Calculated properties

PBEsol gives IrLaO4Rb [I4mm] a calculated band gap of 0.0 eV.

HSEsol gives BaTiO3 [Amm2] a calculated band gap of 3.8 eV. As measured, BaTiO3 (tetragonal, P4mm) has a band gap of 3.2 eV (approximate).

GFN1-xTB (tight binding) predicts that B6N5As [R32] (at 3 GPa) has a calculated band gap of 1.9 eV.

rev-vdW-DF2 predicts that zirconium nitride (ZrN) [P6_3/mmc] (under uniaxial strain of +1% in the [0001] direction, other dimensions fixed) has a calculated band gap of 0.0 eV. In experiments on unstrained ZrN (phase not stated), the band gap is 0 eV (metallic, no gap).

HSE06 gives cubic perovskite lead titanate a calculated band gap of 2.7 eV.

rVV10 gives ordered Sn1.5Si0.5C [P3m1] (at 2 gigapascals) a calculated band gap of 0.0 eV.

HSE06 gives InAlAsBi [P3m1] (on the lattice of InAlAsSb) a calculated band gap of 0.0 eV.

HSE06@PBE predicts that ordered Cd0.8Hg0.2S [P3m1] (P3m1 site ordering, fraction of unlike pairs = 20%) has a calculated band gap of 1.5 eV.

LDA gives wurtzite indium arsenide [P6_3mc] ((11-20)-plane biaxial strain: +2.4%) a calculated band gap of 0.0 eV. Experimentally, InAs (wurtzite, P63mc) has a band gap of 0.48 eV (nanostructure, 10 K, polarized photocurrent spectroscopy).

TPSS gives PbSc2Zn [P4/mmm] (+4.5% [100] uniaxial strain) a calculated band gap of 0.0 eV.

rVV10 gives CaSe2 [I4/mmm] (+3% [001] uniaxial strain) a calculated band gap of 0.0 eV.

GW (G0W0 from PBEsol) gives AuBr [P42/ncm] (+2% uniaxial strain along [100]) a calculated band gap of 2.5 eV.

PW91 predicts that In3O6Sc [R3] has a calculated band gap of 2.0 eV.

HSE06@PBE predicts that Cd2MgS3 [P6_3mc] (at 3 gigapascals) has a calculated band gap of 2.7 eV.

WC gives a nanosheet of S4SnTi (biaxial in-plane strain ε = -1.2%) a calculated band gap of 0.0 eV.

PBE gives ClCs2I5Sn [I4mm] (at 2 gigapascals) a calculated band gap of 0.0 eV.

HSEsol predicts that Ge2SbAlSe5 [P3m1] has a calculated band gap of 0.6 eV.

HSE06@PBE predicts that BInN2 [R3m] (at 2 gigapascals) has a calculated band gap of 1.8 eV.

PBEsol predicts that D022 niobium trialuminide [I4/mmm] has a calculated band gap of 0.0 eV. In the lab, NbAl3 (phase not stated) shows a band gap of 0 eV (metallic, no gap).

GFN1-xTB (tight binding) gives wurtzite boron phosphide (-3% [11-20] uniaxial strain) a calculated band gap of 2.3 eV. Experiment gives unstrained BP (F-43m) a band gap of 2.0 eV (298 K).

PBE gives silver indium telluride (AgInTe2) [P-4m2] (at 1.5 gigapascals) a calculated band gap of 0.0 eV. Experimentally, AgInTe2 (I-42d) at ambient pressure has a band gap of 0.96 eV.

PBEsol gives Ag3Au3Sn2 [P-6m2] a calculated band gap of 0.0 eV.

HSE06@PBE predicts that a nanosheet of ordered Hf0.4Zr0.6S2 (biaxial in-plane strain ε = -2.4%) has a calculated band gap of 1.9 eV.

HSE06@PBE gives MoS2Se2W [Pm] a calculated band gap of 1.2 eV. Experimentally, MoS2Se2W (alloy, P63/mmc) has an optical gap of 1.74 eV (nanostructure, UV-Vis absorbance).